Crystal; Space group; System; Method; Remark; Result; experiment
tetragonal TaO2; I41/a; shear strain of +3% between the [110] and [001] directions; HSEsol; doubtful: the k-points may have missed a band edge, or a crossing of bands; theoretical minimum direct band gap 1.494 eV; TaO2 (P42/mnm): band gap = 0.3 eV (film, spectroscopic ellipsometry)
tetragonal GaPb2BaO4F; I4/mcm; -; DFT-PBEsol; -; enthalpy of formation -1.95 eV atom⁻¹; -
Zr2Sn; P63/mmc; -; DFT-r2SCAN; -; "C33 230.0 GPa; C44 50.39 GPa; polycrystalline Poisson's ratio ν (Hill average) 0.274; longitudinal sound velocity vl (polycrystalline) 5.054 km/s; vt (polycrystal) 2.818 km/s; Debye temperature from elastic wave velocities 332.9 K"; -
body-centered cubic W; -; uniaxial strain ε = -1.5% along [110]; DFT (LDA); -; theoretical VBM–CBM gap 0.00 eV; unstrained W (Im-3m): band gap = 0 eV (a metal, no gap)